Computed values

## AlBrCuI3 (Cm)
LDA results
calculated direct gap Eg,dir: 0.781 eV

## 10H-SZn
PBEsol results
calculated direct gap Eg,dir: 1.895 eV
observed: SZn (β, zincblende, F-43m): band gap = 3.84 eV

## AlN2Sc (Pna21)
HSE06 results
calculated direct gap Eg,dir: 3.852 eV

## Ga3AlAs4 (Pm), +4.5% shear strain between [001] and [100]
GW (G0W0 from PBEsol) results
calculated direct gap Eg,dir: 0.853 eV
observed: Ga0.75Al0.25As (alloy, F-43m): band gap = 1.81 eV (film, 300 K, direct, reflectivity)

## InO8Sc3Zn2 (Cm), +1.5% biaxial strain in the (010) plane, other dimensions held
PBE results
calculated direct gap Eg,dir: 2.111 eV

## CdMgSe2 (P3m1)
HSE06@PBE results
calculated direct gap Eg,dir: 2.338 eV

## LaMg2O6Sb (R-3)
revTPSS results
calculated direct gap Eg,dir: 3.875 eV

## orthorhombic InS, started as P21/c
HSE06@PBE results
calculated direct gap Eg,dir: 2.262 eV
observed: smallest direct gap = 2.58 eV (orthorhombic, single crystal, 10 K, optical absorption)